Simulation summary

BaHfSb$_{2}$ [R$\bar{3}$m] was studied in r²SCAN, where its cell volume per atom equals 32.3 Å³ per atom.

Nb6PdZn [Pm-3] was studied in r²SCAN+rVV10, where its cell volume per atom equals 17.1 Å³ per atom.

ordered CsTe$_{0.75}$Se$_{0.25}$ [Cmmm] was studied in r²SCAN+rVV10, where its cell volume per atom equals 42.4 Å³ per atom.

In the lab, AgIn2 (I4/mcm) shows a volume of 22.17 Å³/atom (diffraction). phi-AgIn$_{2}$ [I4/mcm] was studied in r²SCAN, where its cell volume per atom equals 22.4 Å³ per atom.

SrLa$_{3}$V$_{4}$O$_{12}$ [Pm] was studied in r²SCAN, where its cell volume per atom equals 11.8 Å³ per atom.

In the lab, LuVO4 (I41/amd) shows a volume of 12.80 Å³/atom (298 K, diffraction). scheelite LuVO$_{4}$ was studied in r²SCAN, where its cell volume per atom equals 11.4 Å³ per atom.

LiInP$_{2}$Se$_{6}$ [P$\bar{3}$1c] was studied in r²SCAN+rVV10, where its cell volume per atom equals 24.0 Å³ per atom.

Ba$_{4}$As$_{2}$Se [I$\bar{4}$2d] was studied in r²SCAN, where its cell volume per atom equals 35.5 Å³ per atom.

SrSi$_{4}$O$_{9}$ [Ama2] was studied in HSE06, where its cell volume per atom equals 14.4 Å³ per atom.

BiHf7Zr8O32 [P-42m] was studied in r²SCAN, where its cell volume per atom equals 11.4 Å³ per atom.

Pb5V3O13 [P-1] was studied in r²SCAN+U, where its cell volume per atom equals 15.6 Å³ per atom.

Within r²SCAN+U, Cs$_{8}$Mo$_{3}$O$_{12}$(AsO$_{4}$) [P1] is found to have a cell volume per atom of 23.1 Å³ per atom.

Re2FeNi12Ir8B6 [Fm-3m] was studied in r²SCAN, where its cell volume per atom equals 11.2 Å³ per atom.

MoB$_{2}$O$_{6}$ [P2/c] was studied in r²SCAN, where its cell volume per atom equals 12.6 Å³ per atom.

When CuBe (Pm-3m) is measured, the volume is 9.82 Å³/atom (diffraction). CsCl-type CuBe was studied in r²SCAN, where its cell volume per atom equals 9.5 Å³ per atom.

CuHf$_{3}$V$_{8}$O$_{24}$ [P$\bar{1}$] was studied in HSE06, where its cell volume per atom equals 13.5 Å³ per atom.